{"compound": "phi-AgIn2", "space_group": "I4/mcm", "system": "at 1 GPa", "method": "PBEsol", "volume [Å³/atom]": 21.5, "expt.": "AgIn2 (I4/mcm) at ambient pressure: volume 22.17 Å³/atom (diffraction)"}
{"compound": "ordered Ge₀.₅Si₀.₅C", "space_group": "P4̄m2", "method": "PBE", "volume [Å³/atom]": 11.3}
{"compound": "Cu", "space_group": "Fm-3m", "system": "+0.75% biaxial strain in the (001) plane", "method": "SevenNet-l3i5 (machine-learned potential)", "volume [Å³/atom]": 11.8, "expt.": "unstrained Cu (Fm-3m): volume 11.83 Å³/atom (diffraction)"}
{"compound": "Mo", "space_group": "Im-3m", "method": "PET-OMAD-S (machine-learned potential)", "volume [Å³/atom]": 15.3, "expt.": "volume 15.59 Å³/atom (diffraction)"}
{"compound": "marcasite-type OsP₂", "space_group": "Pnnm", "method": "r²SCAN", "volume [Å³/atom]": 14.8, "expt.": "volume 14.64 Å³/atom (diffraction)"}
{"compound": "AsBrSr₂", "space_group": "R3̄m", "method": "PBEsol", "volume [Å³/atom]": 32.1}
{"compound": "4H-Ag", "space_group": "P6₃/mmc", "method": "PBEsol", "volume [Å³/atom]": 16.7, "expt.": "volume 18.04 Å³/atom (diffraction)"}
{"compound": "rock salt SY", "system": "0.5 GPa", "method": "r²SCAN", "volume [Å³/atom]": 21.0, "expt.": "SY (Fm-3m) at ambient pressure: volume 20.65 Å³/atom (diffraction)"}
{"compound": "tetragonal F₂Mg", "system": "ε_[001] = +1%, uniaxial", "method": "PBEsol", "volume [Å³/atom]": 11.0, "expt.": "unstrained F2Mg (P42/mnm): volume 10.73 Å³/atom (diffraction)"}
{"compound": "K4I3F", "space_group": "Pm-3m", "method": "PET-OMAD-S (machine-learned potential)", "volume [Å³/atom]": 39.0}
{"compound": "D022-Ga₃Ti", "system": "under biaxial strain of -0.5% in the (001) plane", "method": "LDA", "volume [Å³/atom]": 14.7, "expt.": "unstrained Ga3Ti (I4/mmm): volume 15.75 Å³/atom (diffraction)"}
{"compound": "AuSn₂", "space_group": "Fm3̄m", "method": "PBE", "volume [Å³/atom]": 26.6, "expt.": "AuSn2 (Pbca): volume 23.88 Å³/atom (diffraction)"}